Calculated properties

As measured, SrFCl (P4/nmm) has a = 4.126, c = 6.958 Å. When matlockite-type SrFCl is calculated with GGA-PBE, the a-axis lattice constant is 4.166 angstrom, the lattice parameter c is 7.057 angstrom, the volumetric mass density is 3.852 g/cm^3, the average nearest-neighbor distance ⟨d<sub>NN</sub>⟩ is 2.721 angstrom and the minimum distance between any two atoms is 2.517 angstrom.
When the (001) surface of Cr (Im-3m) (7.0 Å film) is calculated with DFT-LDA (remark: doubtful), the density of electronic states g(E) within roughly 0.2 eV on either side of the Fermi level is 1.696 states/eV per atom.
When the (1 0 0) surface plane of In<sub>2</sub>AlSb<sub>3</sub> (I-4m2) (thickness t = 6.9 Å) is calculated with GGA-PBE, the surface energy is 0.43 J/m^2.
We ran GGA-PBEsol on the (0 1 0) surface plane of FeNiB<sub>2</sub> (P2<sub>1</sub>/m) (thickness t = 6.0 Å) (remark: doubtful) and found that its calculated VBM–CBM gap is 0.00 eV.
When a neutral vacant Mg site in β-MgCl<sub>2</sub> (P-3m1) ((0001) biaxial strain ε = +1%, 72-atom cell, Mg-rich limit) is calculated with DFT-LDA (remark: doubtful: it includes the strain energy of another functional's geometry), the energy of formation is 8.21 eV.
We ran GGA-PBE on the (110) surface of HfSiO4 (I41/amd) (7.0 Å film) and found that its E<sub>vac</sub> − E<sub>VBM</sub> is 7.83 eV.
When a Hf-for-Ta substitution in TaNi<sub>3</sub> (Pmmn) (1-in-8 replacement) is calculated with PET-OMat-S (machine-learned potential), the substitution energy E<sub>sub</sub> is -0.45 eV.
When the (0 0 1) surface plane of B20 NiSi (thickness t = 11.2 Å) is calculated with GGA-PBEsol, the surface energy is 1.07 J/m^2.
When a neutral In vacancy (4-fold site) in CuIn5O8 (F-43m) (28-atom cell) is calculated with r2SCAN+rVV10 (remark: doubtful), the density of electronic states g(E) within roughly 0.4 eV on either side of the Fermi level is 0.504 states/eV per atom.
We ran optB88-vdW on Zr substituting for Lu in half-Heusler LuNiSb (F-43m) (1 in 8) (remark: doubtful: it includes the strain energy of another functional's geometry) and found that its substitution energy E<sub>sub</sub> is 0.61 eV.
When CuPt-ordered InGaSb<sub>2</sub> (R3m) is calculated with GGA-PBEsol, the formation enthalpy is -0.09 eV atom⁻¹.
When a neutral vacant Ru site in MoRu (P-6m2) (simulation box of 36 atoms) is calculated with GGA-PBE, the density of electronic states g(E) within roughly 0.4 eV on either side of the Fermi level is 0.988 states/eV per atom.
When GeSi<sub>2</sub>N<sub>4</sub> (P2<sub>1</sub>/m) is calculated with HSE06@PBE, the calculated largest spacing between adjacent energy levels near the Fermi level is 5.412 eV and the calculated energy separation between the highest filled and lowest empty states is 5.412 eV.
We ran GGA-PBE on a W-for-In substitution (site 2 of 2) in ScIn<sub>2</sub>GaO<sub>6</sub> (R3) (1-in-8 replacement) (remark: doubtful) and found that its largest single-site spin moment (m<sub>max</sub>) is 1.872 μ_B.
When a sheet of Sn3MgO4 (Amm2) (2 layers) is calculated with PBE+D3(BJ), the reciprocal of the direction-averaged inverse hole effective mass is 1.090 m_0.
We ran rVV10 on the (0 1 0) surface plane of BaS<sub>2</sub> (C2/c) (thickness t = 9.6 Å) and found that its E<sub>vac</sub> − E<sub>VBM</sub> is 4.53 eV.